First-principles data

Task: estimate the PBEsol result for Pd(1 1 1) (film 13.4 angstroms in thickness).
Answer: mean distance to the nearest neighbour 2.737 Å, distance between the film's outermost nuclei 11.20 Å and shortest distance between two atoms 2.735 Å

Q: What does r2SCAN give for Hf2Zr4CN5 [C2/m]?
A: The mean distance from Hf to its 6 nearest neighbours is 2.280 Å and the mean distance from Zr to its 6 nearest neighbours is 2.298 Å.

Task: estimate the PBEsol+D3 result for the (010) surface of Ga3AlP2As2 [Cm] (4.0 Å film).
Answer: calculated band gap 1.86 eV

Task: estimate the PBE result for the (100) surface of RuB2 [Pmmn] (8.5 Å film).
Answer: calculated band gap 0.00 eV
When bulk RuB2 (Pmmn) is measured, the band gap is 0 eV (a metal, no gap).